DFT results

tetragonal CuSnO2 (copper tin oxide) (P4mm), free-standing 2D crystal, 2 layers by DFT-LDA (remark: doubtful) => work function φ 5.5 eV
rhombohedral Mg2TiGeO6 (R3), v(Mg) (q = 0) center (site 2 of 2), 40-atom cell by r²SCAN => mean outward NN displacement Δr around the defect 0.108 Å, largest atomic shift in the host crystal 0.116 Å
tetragonal BiCuSeO (P4/nmm), (100) surface, 9.7 Å film by LDA+U (remark: doubtful: it includes the strain energy of another functional's geometry) => γ_surf 0.9 J/m²
monoclinic ScInSi2O7 (C2) by GGA-PBE => mean electronic dielectric constant ε_∞ 3.528, mean long-wavelength refractive index 1.878
orthorhombic Pt5NiSi3 (platinum nickel silicide) (Amm2) by GGA-PBEsol => min. optical phonon freq. at Γ (imag. as negative) 49.88 1/cm
orthorhombic Pb2TiSnO6 (lead titanium tin oxide) (Amm2) by GGA-PBE (remark: doubtful) => min. optical phonon freq. at Γ (imag. as negative) 35.06 1/cm
orthorhombic MoSiO4 (Cmmm) by rSCAN (remark: doubtful: the cell's symmetry or starting geometry may have kept it from a lower structure) => average DOS within approximately ±0.4 eV of the Fermi level 0.301 states/eV per atom
monoclinic Ti4HfRuC2N4 (C2) by r²SCAN => average volume per atom 10 Å³ per atom
intermetallic Mg3Lu, thin (111)-oriented layer, about 10 Å thick, with Y for the outermost Lu by DFT-LDA => calculated bandgap energy 0.0 eV
orthorhombic HInO2 (Pmn21), (100) surface, 11.7 Å film by GGA-PBE => electron affinity (EA) 4.9 eV
alpha-sodium aluminate (R-3m), Pb(Al) center, under +1.2% of biaxial strain in the (0001) plane (on the ordered crystal's own axes), 1 in 7 by rSCAN => net spin magnetic moment per cell 1 μB, largest atomic spin magnetic moment 0.259 μB
monoclinic BiSb3Se3Te3 (Pm), free-standing 2D crystal, 2 layers by HSE06@PBE => calculated E_g^dir 0.689 eV
orthorhombic Ba2OI2 (Ibam), v(I) (q = 0) center, 30-atom cell by r²SCAN+D4 => net spin magnetic moment per cell 1 μB, largest atomic spin magnetic moment 0.014 μB
rock-salt scandium nitride by DFT-LDA => bulk elastic modulus 226 GPa; vs observed: bulk modulus 221 GPa (powder, synchrotron XRD in a diamond anvil cell to 53.9 GPa)
monoclinic Pt2Pd2GeSi (Cm), Ni(Si) center (next to 4 Pd and 4 Pt), 1 in 6 by r²SCAN (remark: doubtful: it includes the strain energy of another functional's geometry) => substitutional energy 2.3 eV
CoCuSi2 (cobalt copper silicide), thin (010)-oriented layer, about 11 Å thick (on the ordered crystal's own axes), with Li for the outermost Cu by r²SCAN => work function φ 2.4 eV
orthorhombic Sn2AsBr (Pmn21) by DFT-LDA (remark: doubtful: it includes the strain energy of another functional's geometry) => E_f -0.4 eV per atom
CsCl-type potassium chloride, (110) surface, 16.3 Å film by GGA-PBE => ionization potential 5.6 eV; vs observed: KCl (Fm-3m): ionisation energy 8.72 eV (photoelectric threshold)
rhombohedral Ti2CN (R-3m), v(Ti) (q = 0) center (next to 3 C and 3 N), 32-atom cell by AM05 => average DOS within approximately ±0.4 eV of the Fermi level 0.262 states/eV per atom
trigonal palladium ditelluride (P-3m1), (10-10) surface, 14.1 Å film by CHGNet 0.3.0 (machine-learned potential) => γ_surf 0.2 J/m²
CsCNS, thin (100)-oriented layer, about 8 Å thick, with O for the outermost S by HSE06@PBE => electron affinity (EA) 0.9 eV
monoclinic Co2GeSi (P21), (100) surface, 8.9 Å film by GGA-PBE (remark: doubtful: it includes the strain energy of another functional's geometry) => γ_surf 1.4 J/m²
orthorhombic Pb4TeS2Se (Pmmm) by GGA-PBEsol => bulk elastic modulus 51 GPa
cubic lithium sulfide, (110) surface, 8.1 Å film by HSE => calculated bandgap energy 4.5 eV